VHfS₃Se (P3m1)
functional: DFT (LDA)
electronic DOS in a window of about ±0.2 eV centered on the Fermi energy: 0.376 states/eV per atom
spin polarisation of the electronic states near the Fermi level: 18.13 %
maximum local spin moment: 0.793 μB

Nb₂Pd₃ (Immm)
functional: DFT (LDA)
electronic DOS in a window of about ±0.2 eV centered on the Fermi energy: 0.723 states/eV per atom

β-MoB (Cmcm), (010) biaxial strain, ε = -0.5%
functional: DFT (LDA)
electronic DOS in a window of about ±0.2 eV centered on the Fermi energy: 0.440 states/eV per atom
average electron speed at the Fermi level: 6.065 10⁵ m/s
strain energy Es: 1.020 meV/atom
mean in-plane normal stress in the tension-positive convention: -3.065 GPa

Sc2S (P-3m1), +3.6% uniaxial strain along [1-100]
functional: SCAN
electronic DOS in a window of about ±0.2 eV centered on the Fermi energy: 1.012 states/eV per atom
average electron speed at the Fermi level: 2.426 10⁵ m/s

Ta (Im-3m), -1% uniaxial strain along [001]
functional: DFT (LDA)
electronic DOS in a window of about ±0.2 eV centered on the Fermi energy: 1.297 states/eV per atom
average electron speed at the Fermi level: 6.281 10⁵ m/s
strain energy Es: 0.929 meV/atom
uniaxial normal stress (compression negative): -1.724 GPa
isotropically averaged Drude plasma energy: 9.023 eV
in-plane Drude plasma frequency: 8.952 eV
measured: unstrained Ta (Im-3m): plasma energy = 7.2 eV (295 K, Drude fit)

HfFe₅ (F4̄3m), under an applied pressure of 7.5 GPa
functional: r²SCAN+SOC
electronic DOS in a window of about ±0.2 eV centered on the Fermi energy: 0.377 states/eV per atom
maximum local spin moment: 3.013 μB
maximum on-site orbital magnetic moment (absolute value): 0.044 μB

Ti₄MoRu₃ (P4/mmm)
functional: HSE12s
electronic DOS in a window of about ±0.2 eV centered on the Fermi energy: 0.458 states/eV per atom

TaVMoCu (F4̄3m)
functional: SCAN
electronic DOS in a window of about ±0.2 eV centered on the Fermi energy: 0.608 states/eV per atom
average electron speed at the Fermi level: 3.129 10⁵ m/s
spin polarisation of the electronic states near the Fermi level: -36.82 %
maximum local spin moment: 1.205 μB

Mg₃Rh₂Au (Cmmm)
functional: DFT-PBEsol
electronic DOS in a window of about ±0.2 eV centered on the Fermi energy: 0.243 states/eV per atom
G_Hill: 62.69 GPa
VRH Young's modulus: 159.9 GPa
isotropically averaged Drude plasma energy: 4.893 eV
ρ0λ averaged over transport directions: 17.07 10⁻¹⁶ Ω m²
ν (Hill average): 0.276

Ta₃WMo₂ (P4/mmm)
functional: DFT-PBEsol
electronic DOS in a window of about ±0.2 eV centered on the Fermi energy: 0.671 states/eV per atom
G_Hill: 83.67 GPa
VRH Young's modulus: 226.0 GPa
elastic stiffness coefficient c11: 399.7 GPa
elastic stiffness coefficient c12: 180.9 GPa
elastic stiffness coefficient c13: 177.9 GPa

Zr₂CAs (P6₃/mmc)
functional: BEEF-vdW
electronic DOS in a window of about ±0.2 eV centered on the Fermi energy: 0.628 states/eV per atom

CuZnAs (Cmcm)
functional: rVV10
electronic DOS in a window of about ±0.2 eV centered on the Fermi energy: 0.356 states/eV per atom

AgCu₂AlS₄ (I4̄2m)
functional: DFT-HSE06
electronic DOS in a window of about ±0.2 eV centered on the Fermi energy: 0.615 states/eV per atom

BaAg₂Ga₃ (P6/mmm)
functional: DFT-PBEsol
remark: doubtful
electronic DOS in a window of about ±0.2 eV centered on the Fermi energy: 0.394 states/eV per atom

Ta2Mn3Be (R-3m)
functional: DFT-r2SCAN
electronic DOS in a window of about ±0.2 eV centered on the Fermi energy: 0.963 states/eV per atom

Mn2CoIn (F-43m), -1.5% biaxial strain in the (111) plane
functional: optPBE-vdW
remark: not the ground state
electronic DOS in a window of about ±0.2 eV centered on the Fermi energy: 0.796 states/eV per atom
average electron speed at the Fermi level: 2.820 10⁵ m/s
spin polarisation of the electronic states near the Fermi level: -36.11 %
maximum local spin moment: 3.382 μB
strain energy Es: 4.539 meV/atom
mean in-plane normal stress in the tension-positive convention: -3.048 GPa

BaAl₂Sn₂ (I4/mmm)
functional: DFT-HSE06
remark: doubtful: it relaxed to a cell whose proportions differ from the given one's by over 8%
electronic DOS in a window of about ±0.2 eV centered on the Fermi energy: 0.209 states/eV per atom

SbTe₂ (C2/m)
functional: DFT-HSE06
electronic DOS in a window of about ±0.2 eV centered on the Fermi energy: 0.374 states/eV per atom

Mg₂ScAg (P4mm)
functional: WC
electronic DOS in a window of about ±0.2 eV centered on the Fermi energy: 0.601 states/eV per atom
average electron speed at the Fermi level: 4.512 10⁵ m/s

MgTiGa2 (P4/mmm)
functional: mTASK
electronic DOS in a window of about ±0.2 eV centered on the Fermi energy: 0.319 states/eV per atom
average electron speed at the Fermi level: 6.015 10⁵ m/s

TaVCN (Imm2)
functional: r²SCAN+rVV10
electronic DOS in a window of about ±0.2 eV centered on the Fermi energy: 0.706 states/eV per atom
average electron speed at the Fermi level: 2.449 10⁵ m/s

W₂Ti (Cmmm)
functional: MS2
electronic DOS in a window of about ±0.2 eV centered on the Fermi energy: 1.115 states/eV per atom

TaFePtPd (I4̄m2)
functional: DFT-PBEsol
electronic DOS in a window of about ±0.2 eV centered on the Fermi energy: 1.093 states/eV per atom
average electron speed at the Fermi level: 2.440 10⁵ m/s
spin polarisation of the electronic states near the Fermi level: -68.63 %
maximum local spin moment: 2.038 μB

HfRh₂Zn (Fm3̄m)
functional: r²SCAN+D3(BJ)+SOC
electronic DOS in a window of about ±0.2 eV centered on the Fermi energy: 0.166 states/eV per atom
average electron speed at the Fermi level: 4.766 10⁵ m/s

Hf4ON (Cmmm)
functional: mBEEF
electronic DOS in a window of about ±0.2 eV centered on the Fermi energy: 0.386 states/eV per atom

Hf₂TaC₃ (I4/mmm)
functional: BEEF-vdW
electronic DOS in a window of about ±0.2 eV centered on the Fermi energy: 0.214 states/eV per atom

Sn₂PbSi (R3m)
functional: optB86b-vdW
electronic DOS in a window of about ±0.2 eV centered on the Fermi energy: 0.159 states/eV per atom

Co₂NiSi₆ (P3̄m1)
functional: DFT-HSE06
electronic DOS in a window of about ±0.2 eV centered on the Fermi energy: 0.172 states/eV per atom

B₄N₂PAs (R3m)
functional: DFT (LDA)
electronic DOS in a window of about ±0.2 eV centered on the Fermi energy: 0.027 states/eV per atom

Mo₂PtRh (I4/mmm)
functional: DFT-PBEsol
electronic DOS in a window of about ±0.2 eV centered on the Fermi energy: 0.729 states/eV per atom
average electron speed at the Fermi level: 4.971 10⁵ m/s
G_Hill: 168.5 GPa
VRH Young's modulus: 426.4 GPa
elastic stiffness coefficient c11: 432.4 GPa
elastic stiffness coefficient c12: 273.6 GPa

PdCuGa₂ (P4/mmm), at the lattice parameters of PdCuAl₂
functional: DFT-HSE06
electronic DOS in a window of about ±0.2 eV centered on the Fermi energy: 0.165 states/eV per atom

Sr₂TiNbO₆ (I4/m), uniaxial strain ε = +3% along [110]
functional: DFT-HSE06
electronic DOS in a window of about ±0.2 eV centered on the Fermi energy: 0.194 states/eV per atom